| compound | symmetry | system | functional | remark | polycrystalline P-wave velocity [km/s] | transverse acoustic velocity vT in polycrystalline form [km/s] | Debye characteristic temperature from elastic data [K] | experiment |
|---|---|---|---|---|---|---|---|---|
| cubic I1 K1 | Fm-3m | - | SevenNet-0 (machine-learned potential) | - | 2.278 | 1.016 | 94.76 | longitudinal speed of sound = 2.623 km/s, transverse speed of sound = 1.382 km/s (rock salt, single crystal, 295 K, Hill average of single-crystal constants, ultrasonic pulse), Debye temperature = 132 K (limit as T approaches 0 K) |
| cubic Cs1 I3 Sn1 | Pm-3m | lattice fixed to that of CsSnBr3 | PET-MAD-S 1.6+D3(BJ) (machine-learned potential) | - | 3.366 | 1.642 | 162.2 | - |
| fcc Cu | - | - | PBE+D3(BJ) | doubtful | 5.186 | 2.617 | 389.7 | longitudinal speed of sound = 4700 m/s, or 4.7 km/s (mean value), transverse speed of sound = 2.27 km/s (approximate), Debye temperature = 315 K (fcc, 298 K) |
| cubic Fe1 Ru1 | Pm-3m | - | PET-OMat-S (machine-learned potential) | - | 5.541 | 3.034 | 428.7 | - |
| cubic Gd1 Ni1 Sb1 | F-43m | - | PET-OMat-S (machine-learned potential) | - | 4.308 | 2.526 | 298.0 | - |
| rock salt LaSb | Fm-3m | - | PBE | - | 3.845 | 2.178 | 220.3 | Debye temperature = 211 K |
| FeCoPt2 | Fm-3m | - | EAM (force field) | not the ground state | 4.305 | 1.810 | 263.6 | - |
| cubic O2 Pb1 Sn1 Sr6 | Fm-3m | - | PBE | - | 4.128 | 2.578 | 278.3 | - |
| cubic Te1 Zn1 | F-43m | - | MACE-MPA-0 (machine-learned potential) | - | 3.702 | 1.955 | 209.7 | longitudinal speed of sound = 3.8 km/s (298 K), Debye temperature = 223 K (zincblende, from elastic constants, low-temperature limit) |
| cubic Al1 Ba2 O6 Os1 | Fm-3m | - | MACE-MPA-0 (machine-learned potential) | not the ground state | 5.765 | 3.118 | 443.1 | - |
| cubic P1 Ta1 | Fm-3m | - | r2SCAN | - | 5.399 | 2.922 | 384.8 | - |
| B1 HfC | - | - | SevenNet-0 (machine-learned potential) | - | 6.041 | 3.475 | 494.1 | Debye temperature = 549 K (calorimetric, per gram-atom basis, average or preferred value, low-temperature heat capacity) |
| cubic Al1 Cl6 Cs2 Na1 | Fm-3m | - | PET-OMat-S+D3(BJ) (machine-learned potential) | - | 3.654 | 2.099 | 231.2 | - |
| cubic CaTiO3 | - | external pressure of 2.5 GPa | PET-OMat-S (machine-learned potential) | - | 9.130 | 5.187 | 758.5 | CaTiO3 (orthorhombic, Pnma) at ambient pressure: transverse speed of sound = 5.07 km/s (polycrystal); CaTiO3 (perovskite, Pnma): longitudinal speed of sound = 8.84 km/s (isotropic aggregate); CaTiO3 (perovskite, Pnma) at ambient pressure: Debye temperature = 750 K (from elastic constants, from room-temperature mean sound velocity) |
| cubic C1 Ga1 Sc3 | Pm-3m | - | PBE+rVV10L | - | 7.402 | 4.674 | 585.9 | - |
| hexagonal N1 W1 | P6_3/mmc | - | r2SCAN | - | 6.785 | 3.908 | 599.0 | - |
| Zr2SiN4 | Fd-3m | - | MACE-MPA-0 (machine-learned potential) | - | 8.539 | 4.695 | 682.6 | - |
| spinel Zr3N4 | - | - | PET-OMat-S (machine-learned potential) | - | 7.258 | 3.737 | 520.3 | - |
| Hf2SiN4 | Fd-3m | - | PBEsol | - | 6.978 | 4.003 | 588.4 | - |
| wurtzite GaAs | P6_3mc | - | r2SCAN | - | 5.058 | 2.976 | 346.5 | GaAs (F-43m): longitudinal speed of sound = 5.09 km/s (298 K), transverse speed of sound = 3.35 km/s (300 K); GaAs (zinc blende, F-43m): Debye temperature = 360 K (calorimetric) |
| cubic Ba2 Mn1 O6 Ti1 | Fm-3m | - | SevenNet-l3i5 (machine-learned potential) | not the ground state | 6.621 | 3.852 | 542.9 | - |
| NaCl-type YSb | - | lattice fixed to that of YBi | MACE-MPA-0 (machine-learned potential) | - | 4.011 | 2.398 | 248.8 | - |
| cubic C1 N1 Ni8 | Fm-3m | - | MACE-MPA-0 (machine-learned potential) | - | 6.298 | 3.189 | 491.1 | - |
| tetragonal As1 In2 P1 | P-4m2 | - | LDA | doubtful: the k-mesh, or the interpolation on it, may be too coarse | 4.227 | 2.233 | 250.1 | - |
| erlichmanite (OsS2) | - | - | r2SCAN | - | 6.610 | 4.011 | 535.8 | - |
| rock-salt AlAs | Fm-3m | - | GFN1-xTB (tight binding) | - | 5.179 | 2.615 | 342.4 | AlAs (F-43m): longitudinal speed of sound = 5.7 km/s (approximate, derived from GaAs/AlAs superlattice line frequencies with elastic model, along growth axis, Raman folded acoustic phonons); AlAs (cubic, F-43m): Debye temperature = 417 K (300 K) |
| cubic Sb | Pm-3m | initial space group: Pm-3m | PET-MAD-S 1.6 (machine-learned potential) | - | 3.553 | 1.936 | 208.6 | Sb (R-3m): longitudinal speed of sound = 3.14 km/s (298 K), transverse speed of sound = 1800 m/s (295 K); Sb (rhombohedral, R-3m): Debye temperature = 211 K (0 K) |
| cubic Al1 Co1 | P2_13 | - | PET-OMAD-S (machine-learned potential) | - | 6.726 | 3.560 | 521.7 | Al1 Co1 (Pm-3m): Debye temperature = 630 K (calorimetric, adiabatic low-temperature calorimetry) |
| cubic La1 Pb3 | Pm-3m | lattice fixed to that of LaSn3 | PBEsol | - | 3.324 | 1.731 | 193.7 | - |
| cubic Cs2 F6 Ga1 Tl1 | Fm-3m | - | PET-OMAD-S (machine-learned potential) | - | 3.302 | 1.647 | 206.2 | - |
| fcc Ti | - | - | MEAM (force field) | - | 6.159 | 3.216 | 411.5 | Ti (P63/mmc): longitudinal speed of sound = 6.1 km/s (isotropic), transverse speed of sound = 3.12 km/s; Ti (α, P63/mmc): Debye temperature = 420 K (calorimetric) |
| cubic Ca3 I3 P1 | Pm-3m | - | PET-MAD-S 1.6 (machine-learned potential) | - | 4.077 | 2.424 | 247.6 | - |